Simulation summary

Mg2Zn3Se2Te3 (R3m) by PBEsol -> enthalpy of formation -0.68 eV/atom
W2MoSi5C8 (R3m) by PET-OMAD-S (machine-learned potential) -> enthalpy of formation 0.15 eV/atom
Mg₂Y intermetallic (I4₁/amd) by r2SCAN+D3(BJ)-ATM+SOC (remark: doubtful: it includes the strain energy of another functional's geometry) -> enthalpy of formation -0.05 eV/atom [experiment: Mg2Y (P63/mmc): formation enthalpy -36.01 kJ/mol (calorimetry)]
Ru3GeSi2 (P4/mmm) by LDA (remark: doubtful: it includes the strain energy of another functional's geometry) -> enthalpy of formation -0.54 eV/atom